First-principles data

- La$_3$In$_2$Ga (P-3m1), (11-20) in-plane biaxial strain of +0.8%: LDA mean density of states in a window of roughly ±0.2 eV centred on E$_F$ 0.593 states/eV per atom
- Co$_2$FeAl (Fm-3m), (110) in-plane biaxial strain of +0.8%: HSE06 mean density of states in a window of roughly ±0.2 eV centred on E$_F$ 0.226 states/eV per atom, spin polarization near E$_F$ 21.82 %, largest local magnetic moment (spin contribution) 3.161 μB; vs measured: CoFe0.5Al0.5 (Pm-3m): ordered moment = 2.68 μB (film, 10 nm, for Fe, 300 K, XMCD sum rules)
- simple cubic Bi (Pm-3m): LDA mean density of states in a window of roughly ±0.2 eV centred on E$_F$ 0.531 states/eV per atom, average Fermi velocity 17.48 10⁵ m/s
- GdNiSb$_2$ (P4/nmm): PBEsol mean density of states in a window of roughly ±0.2 eV centred on E$_F$ 0.675 states/eV per atom, spin polarization near E$_F$ -15.03 %, largest local magnetic moment (spin contribution) 6.771 μB
- Sc$_2$FeAl$_4$Ge$_2$ (I4/mmm): vdW-DF2 mean density of states in a window of roughly ±0.2 eV centred on E$_F$ 0.438 states/eV per atom
- PtPdSi$_2$ (Pmc2$_1$): PBEsol mean density of states in a window of roughly ±0.2 eV centred on E$_F$ 0.241 states/eV per atom
- Nb$_3$TaC$_3$ (R3m): PBEsol mean density of states in a window of roughly ±0.2 eV centred on E$_F$ 0.386 states/eV per atom
- Nb$_5$VCoAg (Pmm2): PBEsol mean density of states in a window of roughly ±0.2 eV centred on E$_F$ 1.054 states/eV per atom